Simulation summary

DFT-r2SCAN run on AgTi (space group #123) finished: V/N = 16.8 Å³/atom [lab value: volume 17.17 Å³/atom (diffraction)]
r2SCAN+D3(BJ) run on C4H5BrClN3 (space group #2), at 1 GPa finished: V/N = 11.1 Å³/atom [lab value: C4H5BrClN3 (P-1) at ambient pressure: volume 11.97 Å³/atom (158 K, diffraction)]
N12 run on AgZnZr (space group #189) finished: V/N = 18.1 Å³/atom
DFT (LDA) run on KSbF6 (space group Fm-3m), +1.5% uniaxial strain along [001] finished: V/N = 21.4 Å³/atom
DFT-HSE06 run on In3Al3P4As2 (space group P3m1), +3% biaxial strain in the (0001) plane finished: V/N = 24.9 Å³/atom
MACE-MPA-0 (machine-learned potential) run on Y4Si5Ge (space group C2/m), +0.5% uniaxial strain along [001] finished: V/N = 20.5 Å³/atom
DFT-r2SCAN run on PSSe2Y4 (space group #10) finished: V/N = 23.0 Å³/atom
MACE-MPA-0 (machine-learned potential) run on LiCrO2 (space group C2/m), -0.75% biaxial strain in the (001) plane (remark: doubtful) finished: V/N = 9.2 Å³/atom [lab value: unstrained LiCrO2 (R-3m): volume 8.76 Å³/atom (diffraction)]
DFT-PBEsol run on AgAl2CuO4 (space group #187) finished: V/N = 10.4 Å³/atom
DFT (LDA) run on MnNSSc (space group #123) finished: V/N = 12.4 Å³/atom
DFT-r2SCAN run on tungsten (space group #223) finished: V/N = 16.1 Å³/atom [lab value: volume 16.42 Å³/atom (diffraction)]
r2SCAN50 run on AlBiHK (space group #156) finished: V/N = 25.7 Å³/atom
DFT-r2SCAN run on Cr3Rh7 (space group #12) (remark: not the ground state) finished: V/N = 13.6 Å³/atom
HISS run on Cu7Pd3 (space group #12) finished: V/N = 12.9 Å³/atom
r2SCAN+D3(BJ) run on Xe (space group Fm-3m), at 4.5 GPa finished: V/N = 41.2 Å³/atom
r2SCAN+D3(BJ) run on C6H10Br2HgN2S4 (space group #2), at 1.5 GPa finished: V/N = 12.6 Å³/atom [lab value: C6H10Br2HgN2S4 (P-1) at ambient pressure: volume 14.02 Å³/atom (293 K, diffraction)]